Computed values

r²SCAN run on cubic lead scandium tantalate finished: formation energy from the elements = -2.57 eV per atom
r2SCANh run on Y₃AlO₆ (R3̄, No. 148) finished: theoretical E_gap = 6.16 eV
r²SCAN run on CaLaBi (I4/mmm), element: F finished: average binding energy of interstitial F = 5.98 eV per atom, volumetric strain ΔV/V0 due to filling with F = 6.4 %, energy above competing phases after full F insertion = 89 meV/atom, mean fluorine binding energy in the F-filled host = 5.98 eV, absolute value of the volume change per inserted fluorine atom = 6.5 Å³
r2SCAN+U run on MnTi₂O₄ (P4₁, No. 76) finished: mass per unit volume = 4.39 g/cm^3, formation energy with respect to competing phases = -7 meV/atom; vs measured: MnTi2O4 (spinel, Fd-3m): density = 4.48 g/cm³ (X-ray density)
r²SCAN run on Cs₃FeS₃ (P6̄2m, No. 189) finished: formation energy from the elements = -1.10 eV per atom
a calculation of the electrons' pair interaction (RPA screening on LDA's bands) run on CaCo2B2 (I4/mmm) finished: Fermi-surface-averaged screened Coulomb interaction μ = 0.10
GGA-PBE run on Ca2Hf5O12 (P-1) finished: net magnetization = 0.00 μ_B/atom
r²SCAN run on Be2B2O3 (I41/amd) finished: formation energy from the elements = -1.94 eV per atom
r²SCAN run on Na₂Ti₃Cl₈ (R3̄m, No. 166) finished: maximum on-site magnetic moment = 1.50 Bohr magnetons, net magnetization = 0.00 T, ferromagnetic stabilization energy relative to the lowest competing magnetic order = -28 meV per magnetic atom
r2SCAN+rVV10 run on RaThBr₆ (R3̄, No. 148) finished: formation energy from the elements = -2.12 eV per atom
r²SCAN run on cubic double perovskite barium magnesium tungstate finished: volume per atom = 13.3 Å3/atom; vs measured: volume = 13.35 Å³/atom (diffraction)
r²SCAN run on SrBr2 (Pnma) finished: formation energy from the elements = -2.42 eV per atom; vs measured: SrBr2 (P4/n): formation enthalpy = -715.9 kJ/mol (298 K)